DFT results

| crystal | symmetry | method | remark | result | measured |
|---|---|---|---|---|---|
| intermetallic Hf5Sn3 | P63/mcm, hexagonal | HSEsol | - | a 8.343 Å; c 5.657 Å | a = 8.39 Å (Mn5Si3 type) |
| nickelphosphide (trinickel phosphide) | - | HSEsol | - | a 8.886 Å; c 4.243 Å | a = 8.952, c = 4.388 Å |
| intermetallic HoPt2 | Fd-3m, cubic | HSEsol | - | a 7.540 Å | a = 7.586 Å (diffraction) |
| beta-beryllium diiodide | - | B3LYP | it relaxed far from the starting structure | a 13.671 Å; c 21.520 Å | a = 12.19, c = 21.325 Å (diffraction) |
| AlBeHO5Si | P21/c, monoclinic | r2SCAN | - | a 4.632 Å; lattice constant b 14.328 Å; c 4.778 Å; ∠(a, c) 100.26 ° | c = 4.633 Å (euclase, monoclinic, single crystal, 300 K, P21/a setting, single-crystal XRD, on the paper's own axes) |
| orthorhombic gadolinium manganite | - | PBE+D3 | - | a 5.659 Å; lattice constant b 7.591 Å; c 5.311 Å | a = 5.318, b = 5.866, c = 7.431 Å (orthorhombic distorted perovskite (Pbnm), single crystal, Pbnm setting, on the paper's own axes) |
| paramelaconite (Cu4O3) | - | PBE0 | - | a 5.837 Å; c 9.865 Å | a = 5.837, c = 9.932 Å |
| aragonite-type lead(II) carbonate | - | PBE0 | - | a 6.222 Å; lattice constant b 5.186 Å; c 8.505 Å | a = 5.19 Å (oP20, on the paper's own axes) |
| B2 AgSc | Pm-3m, cubic | PBE+D3 | - | a 3.383 Å | a = 3.412 Å (CsCl type, 298 K) |
| BaNd2ZnO5 (barium neodymium zinc oxide) | I4/mcm, tetragonal | PBE | - | a 6.816 Å; c 11.672 Å | a = 6.76, c = 11.546 Å (tetragonal, x-ray powder Rietveld refinement) |
| B2 InPd | - | optB86b-vdW | - | a 3.273 Å | a = 3.249 Å (B2) |
| orthorhombic beryllium silicon nitride | Pna21, orthorhombic | r²SCAN+rVV10 | - | a 4.965 Å; lattice constant b 5.734 Å; c 4.668 Å | a = 2.869, c = 4.668 Å (mean value; basic cell, superstructure ignored, on the paper's own axes) |
| gallium(III) phosphide (GaP) | - | r²SCAN+rVV10 | - | a 5.437 Å | a = 5.451 Å (zincblende, 298 K) |
| B2CsNbO6 | Pmn21, orthorhombic | optB86b-vdW | - | a 7.592 Å; lattice constant b 3.976 Å; c 9.721 Å | a = 7.527, b = 3.988, c = 9.717 Å (diffraction, on the paper's own axes) |
| Tl3TaS4 (thallium tantalum sulfide) | I-43m, cubic | PBE | - | a 7.843 Å | a = 7.67 Å (diffraction) |
| Heusler MnRu2Si | - | MS2 | - | a 5.858 Å | a = 5.887 Å (L21, 298 K) |